First-principles data

Compound  Space group  Case  Theory  Remark  Result  observed
rock-salt SrS  Fm-3m  -  r²SCAN+rVV10  -  highest zone-center phonon frequency with LO-TO splitting 293 cm-1; wavenumber of the LO mode at the zone centre 293 cm-1  zone-centre LO phonon = 282 cm⁻¹
cubic Tm₂S₃ (thulium(III) sulfide)  Ia3̄, #206  on the r2SCAN structure  PBEsol-1/2  4f levels left out  calculated bandgap 3.72 eV  Tm2S3 (cubic): band gap = 2.43 eV
triclinic copper tungstate  -  on the r2SCAN structure  G0W0@r²SCAN  -  calculated smallest direct band-gap energy Eg,dir 2.61 eV  -
tetragonal LaOBr (lanthanum oxybromide)  P4/nmm, #129  -  LDA  -  enthalpy of formation -3.20 eV atom⁻¹  -
cubic Au₂HfAl  Fm3̄m, #225  -  RPBE  -  enthalpy of formation -0.48 eV atom⁻¹  -
lithium calcium aluminum fluoride (LiCAF)  -  -  rVV10  -  enthalpy of formation -3.74 eV atom⁻¹  -
zinc blende gallium antimonide  F4̄3m, #216  -  LAK  -  bulk modulus K 50 GPa  bulk modulus = 56 GPa (zincblende)
tellurobismuthite (bismuth telluride)  -  -  r²SCANh  -  volume per atom 36.3 Å³/atom  volume = 33.95 Å³/atom (diffraction)
rhombohedral BiFeO3  R3c  -  HSEsol  -  calculated smallest direct band-gap energy Eg,dir 3.44 eV  -
L12 FeNi₃  Pm3̄m, #221  -  rVV10  -  net magnetic moment μ 1.20 Bohr magnetons per atom  saturation moment per atom = 1.183 μB (magnetic induction)
chalcopyrite AgFeSe₂  I4̄2d, #122  -  r²SCANh  -  calculated bandgap 1.53 eV  band gap = 0.23 eV (chalcopyrite)
MnBr2  P-3m1  -  r²SCAN+D3  D3 may have made this false  lattice constant a 3.834 Å; unit-cell edge length c 6.257 Å  a = 3.868 Å (CdI2 type)
Re2P  Pnma  -  PBE  -  rigidity modulus μ of the isotropic aggregate 185 GPa; isotropic Young's modulus 460 GPa; polycrystalline Poisson's ratio ν 0.244; single-crystal elastic constant C11 632 GPa; single-crystal elastic constant C12 203 GPa; single-crystal elastic constant C13 188 GPa  -
hafnium indium carbide MAX phase  -  -  SCAN  -  enthalpy of formation -0.78 eV atom⁻¹  -
zinc-blende CdSe  F-43m  -  vdW-DF3-opt2  -  enthalpy of formation -0.56 eV atom⁻¹  CdSe (P63mc): formation enthalpy = -145.62 kJ/mol
pyrochlore ytterbium titanate  -  -  optB88-vdW  -  site-resolved spin magnetic moment of Yb 0.77 Bohr magnetons  ordered moment = 0.95 μB (for Yb, at 0.06 K, by neutron diffraction, on a powder)
monoclinic LaVI₅O₁₆  P2₁/c, #14  -  HSE06, corrected for spin-orbit coupling  -  calculated bandgap 3.73 eV  -
perovskite potassium cobalt fluoride  Pm3̄m, #221  -  r²SCAN+D4, with PBEsol+U's ε∞  -  static relative permittivity 7.2  static permittivity = 7.01 (infrared reflectivity fit)
monoclinic arsenic tritelluride  -  -  r²SCANh  -  volume per atom 30.9 Å³/atom  volume = 28.47 Å³/atom (diffraction)
orthorhombic Rb₃Ti₃O(PO₄)₃(P₂O₇)  Pca2₁, #29  -  PBE  -  lattice constant a 18.624 Å; unit-cell edge length b 6.372 Å; unit-cell edge length c 15.036 Å  a = 18.297, b = 6.304, c = 14.794 Å (orthorhombic, single crystal, 296.15 K, single-crystal XRD, on the paper's own axes)
hexagonal cadmium sulphide  -  -  SCAN  -  bulk modulus K 62 GPa  bulk modulus = 62.7 GPa (greenockite, single crystal, 298 K, adiabatic)
orthorhombic Cs₂CuCl₄ (cesium tetrachlorocuprate)  Pnma, #62  -  LDA  -  site-resolved spin magnetic moment of Cu 0.44 Bohr magnetons  -
chalcopyrite CdSnP2  I-42d  -  r²SCAN0  -  optical dielectric constant 8.96  electronic permittivity = 10 (chalcopyrite)
Zr₂InC MAX phase  P6₃/mmc, #194  -  HSE06+D3  -  bulk modulus K 143 GPa  bulk modulus = 127 GPa (211 MAX phase, hexagonal, powder, high-pressure XRD in DAC)
alpha-gadolinium  -  -  HSEsol  -  lattice constant a 3.624 Å; unit-cell edge length c 5.852 Å  a = 3.63 Å (hexagonal)
tetragonal TlInSe2  I4/mcm  -  PBE0  -  calculated bandgap 1.85 eV  band gap = 1.2 eV (indirect)
RTP (rubidium titanyl phosphate)  -  -  PBE+D3  -  enthalpy of formation -2.65 eV atom⁻¹  -
half-Heusler yttrium platinum antimonide  -  -  SCAN  -  volume per atom 23.3 Å³/atom  volume = 23.05 Å³/atom (diffraction)
face-centered cubic nickel  -  -  PBEsol  -  bulk modulus K 231 GPa  bulk modulus = 180 GPa (fcc, approximate value)
orthorhombic LuFeO₃  -  -  r²SCAN+U  in its own antiferromagnetic order  net magnetic moment μ 0.00 Bohr magnetons per atom  saturation moment per atom = 0.0108 μB (orthoferrite, in a saturating field, weak ferromagnetic moment of canted antiferromagnet)
scacchite (MnCl2)  R-3m  -  PBE+D3  D3 may have made this false  lattice constant a 3.639 Å; unit-cell edge length c 17.502 Å  a = 3.68 Å
triclinic Ba₆Al₄(B₆O₁₃)(B₆O₁₄)(BO₃)₂  P1̄, #2  on the r2SCAN structure  G0W0@r²SCAN, plus r²SCAN's shift by spin-orbit coupling  -  calculated smallest direct band-gap energy Eg,dir 7.58 eV  -